{"compound": "β-hafnium", "experiment": "Hf (P63/mmc): volume = 22.38 Å³/atom (diffraction)", "method": "MACE-MPA-0 (machine-learned potential)", "volume per atom [Å^3/atom]": 22.6}
{"compound": "Pd₇Mn₁₆Sc₆", "space_group": "Fm3̄m, no. 225", "method": "DFT-PBE", "volume per atom [Å^3/atom]": 16.3}
{"compound": "Na₆S₅O", "space_group": "P31m, no. 157", "system": "+3.6% equibiaxial strain in (0001)", "method": "PET-OMAD-S (machine-learned potential)", "volume per atom [Å^3/atom]": 22.0}
{"compound": "Ni3SiC", "space_group": "Cmcm", "method": "DFT-PBE", "volume per atom [Å^3/atom]": 10.2}